{"formula": "ZrTiVN3", "sg": "P3m1", "case": "N-site C (next to 3 Ti and 3 V), 1 in 12", "xc": "OFR2", "density of states within about 0.4 eV of the Fermi level [states/eV per atom]": 0.468}
{"formula": "Sc2MoO6", "sg": "P42/mnm", "case": "(001) slab, 9.3 Å film", "xc": "HISS", "remark": "doubtful: it includes the strain energy of another functional's geometry", "surface energy [J/m2]": 1.45}
{"formula": "ScInW2O8", "sg": "P-3m1", "case": "neutral W vacancy, 36-atom cell, from the pure elements", "xc": "HSE06 hybrid DFT", "formation energy [eV]": 3.54}
{"formula": "Te2As2S", "sg": "P-1", "case": "freestanding sheet, 1 layer", "xc": "rVV10", "electron affinity [eV]": 5.09}
{"formula": "HfSeTe", "sg": "Pm", "xc": "r²SCAN+rVV10+SOC", "remark": "doubtful: it includes the strain energy of another functional's geometry", "formation energy [eV/atom]": -1.25}
{"formula": "iodide of Millon's base (Hg2NI)", "experiment": "a = 6.73, c = 11.45 Å (diffraction)", "xc": "HSE06 hybrid DFT", "density [g/cm³]": 7.905, "mean distance to the nearest neighbour [Å]": 2.423, "lattice constant a [Å]": 6.790, "lattice constant c [Å]": 11.41, "mean distance from I to its 6 nearest neighbours [Å]": 3.428}
{"formula": "Mo2Ru5", "sg": "R-3m", "case": "(11-20) slab, 4.0 Å film", "xc": "r2SCAN meta-GGA", "mean distance to the nearest neighbour [Å]": 2.476, "distance between the film's outermost nuclei [Å]": 2.448, "shortest distance between two atoms [Å]": 2.385}
{"formula": "Pu", "sg": "Fddd", "case": "(010) slab, 6.9 Å film", "xc": "DFT (PBEsol)", "density of states within about 0.2 eV of the Fermi level [states/eV per atom]": 3.139}
{"formula": "Ga3Al3P4As2", "sg": "P-4m2", "case": "neutral missing Al atom (next to 4 P), 24-atom cell, from the pure elements", "xc": "HSE06 hybrid DFT", "remark": "doubtful: it includes the strain energy of another functional's geometry", "formation energy [eV]": 5.82}
{"formula": "Mg4Rh7As6", "sg": "Im-3m", "case": "neutral Mg-on-As antisite, 34-atom cell", "xc": "r2SCAN meta-GGA", "mean outward shift of the defect site's first shell of neighbours [Å]": 0.073, "largest shift of a host atom [Å]": 0.234}
{"formula": "rock salt TiN", "case": "Ti-site Sb, 1 in 27", "xc": "DFT (PBEsol)", "remark": "doubtful: two programs disagree under PBEsol", "substitution energy [eV]": 7.87}
{"formula": "CrAl12", "case": "slab cut parallel to the (001) plane, about 8 Å thick, with Si for the outermost Al", "xc": "DFT (PBEsol)", "density of states within about 0.2 eV of the Fermi level [states/eV per atom]": 0.545}
{"formula": "ZrMo2B4", "sg": "Immm", "xc": "DFT (PBEsol)", "density of states within about 0.2 eV of the Fermi level [states/eV per atom]": 0.359, "shear modulus (Hill average) [GPa]": 210.8, "Young's modulus (Hill average) [GPa]": 510.4, "Poisson's ratio (Hill average)": 0.210, "longitudinal speed of sound in a polycrystal [km/s]": 8.655, "transverse speed of sound in a polycrystal [km/s]": 5.241}
{"formula": "PdSe2", "case": "(11-20) film, about 8 Å thick, with Sn for the outermost Pd", "xc": "SOGGA", "density of states within about 0.2 eV of the Fermi level [states/eV per atom]": 0.210}
{"formula": "LaZrPd2Sb2", "sg": "P-3m1", "xc": "DFT (PBEsol)", "volume [Å³/atom]": 21.8}
{"formula": "monoclinic Sr2SiO4", "case": "Sr-site Na (8-fold site), 1 in 8", "xc": "DD-r²SCANH", "computed widest gap near the Fermi level [eV]": 4.205, "computed gap between filled and empty levels [eV]": 3.381, "net spin moment of the cell [μB]": 1, "largest spin moment on one atom [μB]": 0.475}